γ-Ni, -0.8% strain applied along the [001] axis; MACE-MPA-0 (machine-learned potential); volume: 11 Å³ per atom [observed: unstrained Ni (Fm-3m): volume 10.94 Å³/atom (293 K, diffraction)]
KBBF (KBe2BO3F2) (space group R32), -0.75% biaxial strain in the (0001) plane; DFT-PBE; volume: 12 Å³ per atom [observed: unstrained KBe2BO3F2 (R32): volume 11.78 Å³/atom (diffraction)]